{"formula": "orthorhombic Cu3VO6", "sg": "Cmc21", "xc": "r²SCAN+U", "bulk elastic modulus [GPa]": 59}
{"formula": "Rh2O3(II)-type Al2O3", "experiment": "Al2O3 (R-3c): volume 8.48 Å³/atom (diffraction); Al2O3 (phase not stated): bulk modulus 251.2 GPa (adiabatic)", "xc": "AFQMC on the volume (with the RPA's size correction)", "B0 (AFQMC) [GPa]": 246, "AFQMC equilibrium volume [Å³ per atom]": 8.38, "volume correction ΔV/V from AFQMC [%]": 0.7}
{"formula": "monoclinic CuCF6", "sg": "C2/m", "xc": "r²SCAN+rVV10", "calculated energy gap [eV]": 2.43}
{"formula": "monoclinic Rb2PbSn", "sg": "C2/c", "case": "start: r²SCAN", "xc": "derived from DFT (r²SCAN)", "Eg (r2SCAN starting point of G0W0) [eV]": 1.00}
{"formula": "rhombohedral MgPtSn2", "sg": "R-3m", "xc": "r2SCAN", "volume per atom [Å³ per atom]": 22.9}
{"formula": "Ba2CuO2(BO3)", "sg": "C2/m", "xc": "r2SCAN", "ΔEf [eV/atom]": -2.35}
{"formula": "triclinic Be2As2O7", "sg": "P-1", "xc": "r2SCAN", "volume per atom [Å³ per atom]": 8.7}
{"formula": "monoclinic Ga4O3", "sg": "C2/c", "xc": "r2SCAN", "volume per atom [Å³ per atom]": 15.1}
{"formula": "triclinic SrCoMnN2", "sg": "P-1", "xc": "r2SCAN", "volume per atom [Å³ per atom]": 13.4}
{"formula": "NbCrGe", "sg": "P4/nmm", "case": "double counting: fixed, bands: pbesol, kelvin: 600", "xc": "PBEsol+DMFT at 600 K with a fixed double counting", "proportion of states on the magnetic ions at the poorer edge of the DMFT band gap, defined as 0 if the gap is absent or set by a broad band [%]": 0.00}
{"formula": "LaTmMn2C2", "sg": "P-4m2", "xc": "r2SCAN", "volume per atom [Å³ per atom]": 17.4}
{"formula": "monoclinic TiTa3N6", "sg": "Cm", "xc": "r2SCAN", "magnetic moment per atom [μ_B/atom]": 0.00}